First-principles data

We ran PW91 on tetragonal Ti4CN3 (space group P4/mmm, No. 123) and found that its DOS within ~0.2 eV of EF is 0.401 states/eV per atom. We ran HSE06@PBE on cubic Li3AgCl4 (space group Pm-3m, No. 221) and found that its calculated energy gap is 3.23 eV. We ran AM05 on CuAu-ordered GaAlAs2 and found that its mean atomic volume is 22.9 Å^3/atom. When hexagonal ZrN (space group P63/mmc, No. 194) is calculated with GGA-PBEsol, the crystallographic density Dx is 7.415 g/cc, the mean NN distance is 2.277 Å, the length of lattice vector a is 3.163 Å, the cell parameter along the c axis is 5.438 Å and the mean bond length between the Zr site and its 6 nearest neighbours is 2.277 Å. As measured, ZrN (Fm-3m) has a density of 7290 kg/m³ (theoretical, fully dense). When cubic ZrLi (space group Pm-3m, No. 221) (fixed ZrRu cell) is calculated with r²SCAN, the λ is 0.665 and the mean free path of electrons at 300 K is 3.105 nm. We ran EAM (force field) on cubic Zr (space group Fm-3m, No. 225) and found that its mean atomic volume is 23.4 Å^3/atom. Experiment gives Zr (Im-3m) a volume of 23.72 Å³/atom (diffraction). We ran GGA-PBEsol on tetragonal GaAl3N4 (space group I-42m, No. 121) (-3% equibiaxial strain in (100)) (remark: doubtful) and found that its mh* (harmonic average over directions) is 0.632 m_0. When EuGe2-type CaSi2 (space group P-3m1, No. 164) is calculated with GGA-PBEsol, the length of lattice vector a is 3.866 Å, the cell parameter along the c axis is 4.833 Å, the crystallographic density Dx is 2.555 g/cc and the mean NN distance is 2.588 Å. When it is measured, a = 3.85, c = 5.2 Å (diffraction). When CaSi2 (R-3m) is measured, the density is 2.5 g/cm³ (298 K). When shandite Ni3Sn2S2 is calculated with GGA-PBE, the formation energy per atom is -0.39 eV/atom. When K3Li5S4 (space group P-43m) is calculated with vdW-DF2, the mean atomic volume is 24.2 Å^3/atom. When purple plague (AuAl2) (space group Fm-3m) (on the lattice of AuGa2) is calculated with GGA-PBE, the DOS within ~0.2 eV of EF is 0.317 states/eV per atom and the average vF is 10.83 10⁵ m/s. When rhombohedral MoVC2 (space group R3m, No. 160) is calculated with optB88-vdW (remark: doubtful: it includes the strain energy of another functional's geometry), the formation energy per atom is 0.17 eV/atom. When hexagonal ZrTaC2 (space group P-6m2, No. 187) is calculated with GGA-PBEsol, the phonon-limited resistivity along the c axis at 300 K is 30.69 μΩ cm, the λ is 1.169 and the mean free path of electrons at 300 K is 2.824 nm. When Nb (-0.75% equibiaxial strain in (001)) is calculated with EAM (force field), the mean atomic volume is 18.0 Å^3/atom. Experiment gives unstrained Nb (Im-3m) a volume of 17.98 Å³/atom (diffraction). When tetragonal Ag2InAu (space group P4/mmm, No. 123) is calculated with r²SCAN, the product of resistivity and electron mean free path in the ab plane is 8.953 10⁻¹⁶ Ω m² and the ρλ along the c-axis is 10.61 10⁻¹⁶ Ω m². When tetragonal LaNi2P2 (space group I4/mmm, No. 139) is calculated with r²SCAN, the DOS within ~0.2 eV of EF is 0.349 states/eV per atom. When hcp Sn (space group P63/mmc, No. 194) is calculated with GGA-PBEsol (remark: doubtful), the resistivity ρ at 300 K is 14.6 μΩ cm. Experimentally, Sn (body-centred tetragonal, I41/amd) has a resistivity of 11.4 μΩ cm. When γ-TiAl is calculated with optB88-vdW, the DOS within ~0.2 eV of EF is 0.907 states/eV per atom, the average vF is 3.638 10⁵ m/s, the polarization-averaged intraband plasma energy is 4.813 eV, the basal-plane Drude plasma energy ħω_p is 5.020 eV, the ωp ∥ c is 4.371 eV and the ⟨ρλ⟩ (orientational average) is 8.893 10⁻¹⁶ Ω m². We ran SevenNet-l3i5+D3(BJ) (machine-learned potential) on 2H-SnS2 (space group P-3m1, No. 164) (+2% equibiaxial strain in (0001)) and found that its mean atomic volume is 23.0 Å^3/atom. We ran GGA-PBEsol on clausthalite (PbSe) (+2.25% equibiaxial strain in (001)) and found that its crystallographic density Dx is 8.026 g/cc, its mean NN distance is 3.040 Å, its minimum first-shell distance around Pb is 3.040 Å, its longest Pb–X distance (X = first-shell neighbor) is 3.120 Å and its ε⊥ (normal to the (001) plane) is -0.377 %. In experiments on unstrained PbSe (rock salt, Fm-3m), the density is 8.26 g/cm³. When silver subfluoride (Ag2F) (space group P-3m1, No. 164) (ε_[1-100] = -1%, uniaxial) is calculated with GGA-PBEsol, the mean atomic volume is 14.3 Å^3/atom. Measurements on unstrained Ag2F (P-3m1) find a volume of 14.56 Å³/atom (diffraction). When cubic GaB3P4 (space group P-43m, No. 215) is calculated with SCAN (remark: doubtful: it includes the strain energy of another functional's geometry), the formation energy per atom is -0.27 eV/atom. When rhombohedral CaCN2 (space group R-3m, No. 166) is calculated with r²SCAN, the length of lattice vector a is 3.689 Å, the cell parameter along the c axis is 14.83 Å, the crystallographic density Dx is 2.284 g/cc, the mean NN distance is 1.539 Å, the minimum first-shell distance around Ca is 2.465 Å and the longest Ca–X distance (X = first-shell neighbor) is 2.465 Å. Experimentally, it has a = 3.68, c = 14.88 Å (F5_1 type) and a density of 2.29 g/cm³ (trigonal, 293 K). When rhombohedral perovskite KNbO3 (-2.25% biaxial strain parallel to (0001), zero out-of-plane strain) is calculated with GGA-PBE (remark: doubtful), the mh* (harmonic average over directions) is 1.458 m_0.